Formula; Space group; Case; Functional; Remark; Result; experiment
hexagonal cesium silver gold selenide (Cs6AgAuSe2); P-6m2; -; DD-r2SCANH; -; calculated band gap 3.08 eV; -
tetragonal zinc rhodium silicide (ZnRhSi2); P4/nmm; -; r2SCAN+SOC; -; volume 14.5 Å³/atom; -
tetragonal V-Cr-Pt compound VCrPt2; P4/mmm; -; DFT-r2SCAN; doubtful: the run may have ended in a false, metastable or unconverged electronic or spin state; volume 14.5 Å³/atom; -
HfZrSi2O8; Pm; -; DFT-PBEsol; -; formation energy -3.10 eV/atom; -
HgCN2; P21/c; -0.5% biaxial strain in the (001) plane; r2SCAN+rVV10; -; "lattice constant a 5.441 Å; lattice constant b 6.997 Å; lattice constant c 6.716 Å; density 6.650 g/cm³; mean distance to the nearest neighbour 1.443 Å; shortest distance from Hg to its first shell of neighbours 2.107 Å"; HgCN2 (P21/c): a = 5.552 Å (diffraction by Liu et al., on the paper's own axes)
β-V2Mg2O7; -; +0.5% uniaxial strain along [010]; DFT-r2SCAN; -; "energy relative to the unstrained cell 0.126 meV/atom; uniaxial stress, positive in tension 0.512 GPa"; -
cubic cesium niobium iodide (Cs2NbI6); Fm-3m; -; DFT-r2SCAN; -; "lattice constant a 11.65 Å; density 4.701 g/cm³; mean distance to the nearest neighbour 3.101 Å; shortest distance from Cs to its first shell of neighbours 4.122 Å; longest distance from Cs to its first shell of neighbours 4.122 Å"; -
trigonal Nb-V compound NbV5; P-3m1; +2% uniaxial strain along [0001]; rSCAN; -; calculated band gap 0.00 eV; -
orthorhombic Al-Mo-W compound AlMo5W3; Imm2; -; EAM (force field); without LO-TO splitting; highest zone-center phonon 293 cm-1; -
MnPtNi2; P4/mmm; -; DFT-PBEsol; without LO-TO splitting; highest zone-center phonon 265 cm-1; -
monoclinic Zn4Cd2Sc8AlMg; P2/m; -; N12; -; density of states within about 0.4 eV of the Fermi level 0.888 states/eV per atom; -
Ga5AsSb4; I-4; +0.75% biaxial strain in the (110) plane; DFT-HSE06; -; "calculated smallest direct gap 0.664 eV; energy relative to the unstrained cell 0.907 meV/atom; mean in-plane stress, positive in tension 0.804 GPa"; unstrained GaAs0.2Sb0.8 (alloy, F-43m): band gap = 0.68 eV (polycrystal, 300 K, optical)
orthorhombic KCNO; Pbcm; -; DFT-PBEsol; -; static dielectric constant 5.6; -
B2 AlRh; -; -2% biaxial strain in the (110) plane; DFT-HSE06; -; calculated band gap 0.00 eV; -
Ba4AgAu2Bi; R3m; R3m order with 25% unlike pairs; DFT-r2SCAN; -; "density 7.458 g/cm³; mean distance to the nearest neighbour 3.436 Å; lattice constant a 5.729 Å; lattice constant c 59.23 Å"; -
hexagonal magnesium zinc silicide (MgZnSi); P63/mmc; -; DFT-HSE06; without LO-TO splitting; highest zone-center phonon 348 cm-1; -
rhombohedral lanthanum molybdenum oxide (La6MoO12); R-3; -; DFT-r2SCAN; -; formation energy -3.51 eV/atom; -
monoclinic calcium lanthanum tantalum oxide (Ca2LaTaO6); P21/c; -; HSEsol; -; calculated smallest direct gap 5.538 eV; -
tetragonal molybdenum zirconium titanium oxide (MoZrTi2O8); P422; -; DFT-r2SCAN; -; "lattice constant a 5.006 Å; lattice constant c 4.881 Å; density 5.580 g/cm³; mean distance to the nearest neighbour 1.936 Å; shortest distance from O to its first shell of neighbours 1.890 Å; longest distance from O to its first shell of neighbours 1.890 Å"; -
triclinic C20H17ClN2O4; P1; -; rVV10; doubtful; hole mass (harmonic mean over directions) 3.882 m_e; -
monoclinic ordered Cs0.5K0.5AuCl4; C2; -; DFT-PBEsol; doubtful; hole mass (harmonic mean over directions) 3.383 m_e; -
HfTiTe4; C2/m; -; rVV10; -; formation energy -0.69 eV/atom; -
α-B; -; +0.8% biaxial strain in the (11-20) plane; LMBJ; -; hole mass (harmonic mean over directions) 0.303 m_e; unstrained B (β-rhombohedral, R-3m): hole mass = 1.8 m_e
Sn9Si7; P3m1; at 6 GPa; DFT (LDA); -; calculated band gap 0.00 eV; -
cubic lanthanum gadolinium selenide (La6GdSe8); Fm-3m; -3.6% biaxial strain in the (001) plane; DFT-PBEsol; -; volume 26.9 Å³/atom; -
tetragonal W-Co-Cu compound WCoCu; I4mm; -; DFT-PBEsol; -; "reflectance at 589 nm 55.20 %; refractive index at 589 nm 4.457; refractive index at 193 nm 1.393"; -
orthorhombic ZnSiN2; Pna21; +3.6% shear strain between [100] and [010]; DFT-PBEsol; -; "median energy of the optical transitions 8.508 eV; energy relative to the unstrained cell 5.175 meV/atom; shear stress 4.478 GPa"; -
trigonal ordered Ti0.25Zr0.75S0.25Se1.75; P3m1; +3.6% biaxial strain in the (0001) plane; rev-vdW-DF2; -; calculated band gap 0.17 eV; -
monoclinic zirconium platinum silicide (Zr3Pt2Si4); C2/m; -; r2SCAN-L; -; volume 16.8 Å³/atom; -
tetragonal indium aluminum selenide (In2AlSe4); I-42m; -; DFT-HSE06; -; density of states within about 0.4 eV of the Fermi level 0.271 states/eV per atom; -
tetragonal Ti-Co compound Ti2Co; I4/mcm; -; DFT (LDA); -; volume 13.9 Å³/atom; Ti2Co (Fd-3m): volume = 12.70 Å³/atom (diffraction)
VTe2; Pnnm; on the lattice of MnTe2; DFT-r2SCAN; -; "density of states within about 0.2 eV of the Fermi level 0.566 states/eV per atom; largest spin moment on one atom 1.359 μB"; -